How well do first-principles methods describe SmCuSi (P63/mmc)?

### Lattice constant a
| source | value | notes |
|---|---|---|
| DFT-PBEsol | 4.083 Å | calculated |
| measured | 4.185 Å | diffraction |

### Lattice constant c
| source | value | notes |
|---|---|---|
| DFT-PBEsol | 8.1 Å | calculated |
| measured | 7.669 Å | diffraction |

### Volume
| source | value | notes |
|---|---|---|
| DFT-r2SCAN | 19.56 Å³/atom | calculated |
| DFT-PBEsol | 19.61 Å³/atom | calculated |
| PET-OMat-S (machine-learned potential) | 19.63 Å³/atom | calculated |
| measured | 19.39 Å³/atom | diffraction |